CuAl2-type Mo2B was studied in vdW-DF3-opt1, where its DOS within ~0.2 eV of EF equals 0.712 states/eV per atom.
Within DFT-PBEsol, PdSn3 (Cmce) (-0.5% biaxial strain in the (001) plane) is found to have a DOS within ~0.4 eV of EF of 0.365 states/eV per atom, a total energy per atom referenced to zero strain of 0.573 meV atom⁻¹ and an average in-plane stress (tensile positive) of -0.679 GPa.
Be2CuScTe4 (Ama2) was studied in DFT-PBEsol, where its calculated E_gap equals 0.87 eV.
hexagonal Sr3Ca3As4N2 (P-62m, No. 189) was studied in PET-OMAD-S+D3(BJ) (machine-learned potential), where its bulk elastic modulus equals 55 GPa.
Within r²SCAN+D4, tetragonal AgAl2Se4 (P-42m, No. 111) is found to have an enthalpy of formation of -0.70 eV/atom.
Within DFT-PBEsol, monoclinic AgCrTe2 (Cm, No. 8) (remark: not the ground state) is found to have a highest spin moment of any atom of 2.725 Bohr magnetons.
triclinic Ta2O5 (P-1, No. 2) was studied in r²SCAN+D3(BJ) (remark: doubtful: a label or description may not fit the structure that was computed), where its V/N equals 13.3 Å3/atom. Experimentally, Ta2O5 (Pmmm) has a volume of 12.73 Å³/atom (diffraction).
tetragonal La2Co3RuGe4 (P-4m2, No. 115) was studied in DFT-PBEsol, where its enthalpy of formation equals -0.64 eV/atom.
tetragonal TaVIr2 (I4/mmm, No. 139) was studied in DFT (r2SCAN), where its V/N equals 14.9 Å3/atom.
Within DFT-PBEsol, Ru7Ni (Pmmm) is found to have a mass density of 12.18 g/cm³, an average nearest-neighbour interatomic distance of 2.621 Å, an a-axis lattice constant of 2.651 Å, a length of lattice vector b of 5.273 Å, a c of 7.470 Å and a mean bond length between the Ru site and its 8 nearest neighbours of 2.639 Å.
Within vdW-DF2, cubic Zn6NSbBi2 (Fm-3m, No. 225) is found to have a V/N of 24.2 Å3/atom.
Within MACE-MPA-0 (machine-learned potential), A15 Cr3Si (ε_biax = +1% in the (001) plane) is found to have a V/N of 11.6 Å3/atom. In experiments on unstrained Cr3Si (Pm-3n), the volume is 11.81 Å³/atom (diffraction).
orthorhombic TaWC2 (Imm2, No. 44) was studied in hybrid DFT (HSE06), where its calculated E_gap equals 0.00 eV.
hexagonal FeNiAs (P-62m, No. 189) was studied in WC (remark: not the ground state), where its magnetic moment per atom equals 0.48 μB/atom.
tetragonal Rb4HfSe4 (I-42m, No. 121) (ε_biax = +0.75% in the (001) plane) was studied in hybrid DFT (HSE06), where its calculated Eg^dir equals 3.075 eV, its total energy per atom referenced to zero strain equals 0.377 meV atom⁻¹ and its average in-plane stress (tensile positive) equals 0.172 GPa.
gamma-GaSe (R3m, No. 160) was studied in HSE06+D3, where its calculated E_gap equals 1.89 eV. Measurements on it find a band gap of 2.0 eV.
Within DFT (r2SCAN), rhombohedral La2Rh3Zn (R-3m, No. 166) is found to have an elastic stiffness constant C33 of 217.9 GPa, an elastic stiffness constant C44 of 22.81 GPa, an isotropic Poisson ratio (VRH) of 0.361, a vL (polycrystal) of 4.151 km s⁻¹, a speed of sound (shear waves, polycrystal) of 1.935 km s⁻¹ and a θD from elastic constants of 243.5 K.
Within PET-OMat-S (machine-learned potential), triclinic Cu4ZnPb (P-1, No. 2) is found to have a frequency of the lowest Γ-point optical mode (negative values denote imaginary frequencies) of 65.68 cm-1.
orthorhombic Pb4SSeTe2 (Imma, No. 74) (ordered Imma structure with 46% unlike-atom pairs) was studied in hybrid DFT (HSE06), where its mass density equals 7.979 g/cm³, its average nearest-neighbour interatomic distance equals 3.091 Å, its a-axis lattice constant equals 8.897 Å, its length of lattice vector b equals 8.892 Å and its c equals 12.57 Å.
rhombohedral Al2PAs (R3m, No. 160) (ε_biax = -2.4% in the (10-10) plane) was studied in DFT (r2SCAN), where its total energy per atom referenced to zero strain equals 13.87 meV atom⁻¹ and its average in-plane stress (tensile positive) equals -4.333 GPa.
Within DFT (r2SCAN), orthorhombic Fe2Ni2OsIr7 (Cmm2, No. 35) is found to have a DOS within ~0.4 eV of EF of 0.940 states/eV per atom, a spin polarization around the Fermi energy of -2.99 % and a highest spin moment of any atom of 3.012 Bohr magnetons.
Within mBEEF, monoclinic Sr3MoO6 (C2/m, No. 12) (ε_[010] = -1.5%, uniaxial) is found to have a calculated E_gap of 2.70 eV.
Within PET-MAD-S 1.6 (machine-learned potential), Ag2AlSbSe4 (Cmme) is found to have a frequency of the lowest Γ-point optical mode (negative values denote imaginary frequencies) of -161.4 cm-1.
monoclinic Ga2SSeTe (Cm, No. 8) was studied in DFT (r2SCAN), where its speed of sound (shear waves, polycrystal) equals 2.068 km s⁻¹ and its θD from elastic constants equals 228.5 K.